Calculated properties

TiRh₂NiB (P4/mmm, tetragonal) / r2SCAN+rVV10 / near-Fermi-level density of states (DOS, window half-width ≈ 0.2 eV) 0.820 states/eV per atom / DOS spin polarization near EF 78.54 % / largest local spin magnetic moment μ_spin 0.696 μB
CdZn2S3 (Cc), at 8 GPa / BEEF-vdW / V/N 20.1 Å^3/atom
WSCl4 (P-1) / r2SCAN+D3(BJ) / unit-cell parameter a 6.067 angstrom / unit cell dimension b 6.922 angstrom / unit-cell edge length c 8.200 angstrom / mass density 3.816 g/cm^3 / ⟨dNN⟩ 2.227 angstrom [experimental value: a = 6.092 Å (single crystal, single-crystal X-ray diffraction, on the paper's own axes), density 3.76 g/cm³ (single crystal, X-ray density, X-ray diffraction)]
HfNbMoN3 (P312) / BEEF-vdW / heat of formation -0.92 eV atom⁻¹
LiHg₂GaTe₄ (I4̄2m, tetragonal) / revM06 / calculated minimum direct band gap 2.547 eV
MgZnO2 (R3m), at 4 GPa / MGGAC / calculated bandgap energy 2.43 eV [experimental value: Mg0.5Zn0.5O (alloy): band gap 4.5 eV (film)]
SrH2PbO2BrCl (Cm), +2% uniaxial strain along [100] / r2SCANh / calculated minimum direct band gap 4.407 eV
Ar (Pm3̄n, cubic), under 6 GPa / HSE06+D3 (remark: without LO-TO splitting) / maximum zone-center phonon frequency (no LO-TO splitting) 243 cm^-1
ordered Ga₀.₂₅Al₀.₇₅N (P4̄3m, cubic), (111) plane strained biaxially by -0.75% / TASK / calculated minimum direct band gap 4.667 eV [experimental value: Ga0.25Al0.75N (alloy, wurtzite, P63mc): band gap 5.25 eV (film, 300 K, deep-UV photoluminescence)]
Sr₃AsIBr₂ (P4/mmm, tetragonal) / DFT (r2SCAN) (remark: without LO-TO splitting) / maximum zone-center phonon frequency (no LO-TO splitting) 157 cm^-1
Ta2Co3Cu (R-3m) / r2SCAN+rVV10 / near-Fermi-level density of states (DOS, window half-width ≈ 0.2 eV) 0.886 states/eV per atom
ScAu₂Sb (I4/mmm, tetragonal) / DFT (PBEsol) / B0 114 GPa
BaMgIn₂ (Fm3̄m, cubic) / DFT (r2SCAN) / mass density 5.424 g/cm^3 / ⟨dNN⟩ 3.388 angstrom / unit-cell parameter a 7.825 angstrom / mean distance between the barium site and the 8 closest atoms 3.388 angstrom
TiSe (P6₃/mmc, hexagonal), -0.5% uniaxial deformation along [0001] / DFT (r2SCAN) (remark: without LO-TO splitting) / maximum zone-center phonon frequency (no LO-TO splitting) 267 cm^-1
ordered Sn₀.₄Si₀.₂Ge₀.₄ (R3m, rhombohedral), under 6 GPa / hybrid DFT (HSE06) / near-Fermi-level density of states (DOS, window half-width ≈ 0.2 eV) 0.077 states/eV per atom
CaZnTe₂ (P3̄1m, trigonal) / PET-OMat-S (machine-learned potential) / highest phonon frequency at q = 0 for the cell used in the calculation 211.3 cm^-1
CaIrCuZn (R3m) / DFT (r2SCAN) / near-Fermi-level density of states (DOS, window half-width ≈ 0.2 eV) 0.412 states/eV per atom / ⟨vF⟩ 5.490 10⁵ m/s / GH 31.13 GPa / isotropic Young's modulus in the Voigt–Reuss–Hill (VRH) scheme 81.71 GPa / elastic tensor component C11 183.1 GPa / elastic tensor component C12 86.73 GPa
ordered Ga₀.₆In₀.₄Bi (I4̄m2, tetragonal), +2.4% biaxial (100) strain at constant perpendicular cell length / PET-OMat-S (machine-learned potential) / lowest zone-center optical phonon frequency (negative if imaginary) 23.50 cm^-1
MgAs₂ (I4₁22, tetragonal), applied [110]–[001] shear of +3.6% / DFT (r2SCAN) / lowest zone-center optical phonon frequency (negative if imaginary) 84.47 cm^-1 / orientation-averaged phonon thermal conductivity at room temperature 6.761 W m⁻¹ K⁻¹ / 300 K lattice thermal conductivity (LTC) transverse to the c axis 5.806 W m⁻¹ K⁻¹ / lattice thermal conductivity κL along c at room temperature 8.673 W m⁻¹ K⁻¹ / direction-averaged lattice contribution to the thermal conductivity at room temperature with every element isotopically pure 6.822 W m⁻¹ K⁻¹
KGaC₂O₆ (R3̄, rhombohedral), lattice fixed to that of KAlC₂O₆ / DFT (PBEsol) (remark: without LO-TO splitting) / maximum zone-center phonon frequency (no LO-TO splitting) 1422 cm^-1
Ti₃Pt₃Ge₂Pb (I4̄m2, tetragonal) / DFT (r2SCAN) / heat of formation -0.85 eV atom⁻¹
Mn₄Fe₂GeSi (P4̄m2, tetragonal), under 8 GPa / hybrid DFT (HSE06) (remark: doubtful: the run may have ended in a false, metastable or unconverged electronic or spin state) / net spin moment 2.65 μB per atom
TaWSe₃S (Pm, monoclinic), (001) plane strained biaxially by +1.5% / r2SCAN+D3(BJ) / unit-cell parameter a 5.890 angstrom / unit cell dimension b 3.398 angstrom / unit-cell edge length c 6.581 angstrom / mass density 8.354 g/cm^3 / ⟨dNN⟩ 2.499 angstrom / shortest Ta nearest-neighbour distance 2.445 angstrom
KLuS₂ (P3̄m1, trigonal) / PET-MAD-S 1.6 (machine-learned potential) / V/N 24.9 Å^3/atom [experimental value: KLuS2 (R-3m): volume 24.61 Å³/atom (301 K, diffraction)]
ZnInGaSe₄ (I4̄, tetragonal) / PET-OMAD-S (machine-learned potential) (remark: without LO-TO splitting) / maximum zone-center phonon frequency (no LO-TO splitting) 254 cm^-1
BeTe (F4̄3m, cubic) / MACE-MPA-0 (machine-learned potential) / heat of formation -0.39 eV atom⁻¹
MgPb₂SnSe₄ (P2/m, monoclinic) / DFT (PBEsol) / V/N 25.9 Å^3/atom
HfZrTiTeSe₅ (P1, triclinic), lattice fixed to that of HfZrTiTeS₅ / r2SCAN+D3(BJ) / ⟨dNN⟩ 2.594 angstrom / mean distance between the selenium site and the 3 closest atoms 2.612 angstrom
PdNi₂Sn (P4/mmm, tetragonal) / DFT (r2SCAN) (remark: doubtful: the average over energy may be far from the value at the Fermi level itself, and can even change the other way) / near-Fermi-level density of states (DOS, window half-width ≈ 0.2 eV) 0.587 states/eV per atom
TaW₂MoP₄ (Amm2, orthorhombic) / HSE12s / V/N 14.5 Å^3/atom
chalcopyrite AgGaSe₂ / hybrid DFT (HSE06) / calculated bandgap energy 1.39 eV [experimental value: band gap 1.77 eV (optical transmission edge)]
CrPt2Pd (P4/mmm) / DFT (LDA) / V/N 13.9 Å^3/atom